Crystal, Symmetry, lab value, Theory, Result
UPd2Ge2, "I4/mmm, no. 139", "ordered moment = 2 μB (ThCr2Si2 type, for U)", r2SCAN+rVV10, max. atomic moment 2.52 Bohr magnetons; magnetic polarization J 0.00 T; absolute spin polarisation at the Fermi level 0.0 %; E(lowest non-FM order) − E(FM) -56 meV per magnetic atom
Na3CoCl6, R-3, -, r2SCAN+U, max. atomic moment 2.99 Bohr magnetons; magnetic polarization J 0.00 T; E(lowest non-FM order) − E(FM) -1 meV per magnetic atom
Ni2Mo3O8, "P63mc, no. 186", "ordered moment = 1.1 μB (hexagonal, polar honeycomb M2Mo3O8 type, single crystal, for Ni, 2 K, single-crystal neutron diffraction)", r2SCAN+U, max. atomic moment 1.70 Bohr magnetons; magnetic polarization J 0.00 T; E(lowest non-FM order) − E(FM) -1 meV per magnetic atom
NaCoN, "Cmcm, no. 63", -, r²SCAN, max. atomic moment 1.83 Bohr magnetons; magnetic polarization J 0.00 T; E(lowest non-FM order) − E(FM) -179.3 meV per magnetic atom
Tl2MnSnTe4, "I-42m, no. 121", -, r²SCAN, max. atomic moment 4.41 Bohr magnetons; magnetic polarization J 0.00 T; E(lowest non-FM order) − E(FM) -14 meV per magnetic atom
Cr2N, Pnnm, -, PBE, max. atomic moment 0.83 Bohr magnetons; magnetic polarization J 0.00 T; absolute spin polarisation at the Fermi level 0.0 %; E(lowest non-FM order) − E(FM) -8 meV per magnetic atom
FePtAu, "P4mm, no. 99", -, r²SCAN, max. atomic moment 3.33 Bohr magnetons; magnetic polarization J 0.00 T; absolute spin polarisation at the Fermi level 0.0 %; E(lowest non-FM order) − E(FM) -1 meV per magnetic atom
CuPtO2, "Pmna, no. 53", -, PBE, max. atomic moment 0.43 Bohr magnetons; magnetic polarization J 0.00 T; E(lowest non-FM order) − E(FM) -38 meV per magnetic atom